Simulation summary

compound & space group & case & functional & volume per atom [A^3/atom] & observed \\
\hline
trigonal As1 Hg1 N1 Sn1 & #156 & - & LDA & 21.4 & - \\
wakefieldite (YVO$_4$) & - & +1.5% [110] uniaxial strain & PBEsol & 13.2 & unstrained YVO4 (I41/amd): volume 13.28 Å³/atom (diffraction) \\
orthorhombic Cu1 In1 O1 & #39 & -1% [100] uniaxial strain & PBEsol & 16.5 & - \\
orthorhombic ordered Sb$_{0.5}$P$_{1.5}$Ga & #44 & - & PET-OMat-S (machine-learned potential) & 22.7 & - \\
Heusler TiRu$_2$Al & - & - & r2SCAN & 13.9 & - \\
TaNbO4 & P-421m & - & PBEsol & 11.7 & - \\
HfSi4C5 & P3m1 & - & PBEsol & 11.3 & - \\
hexagonal As3 Li1 Mg4 & #187 & - & PBEsol & 21.3 & - \\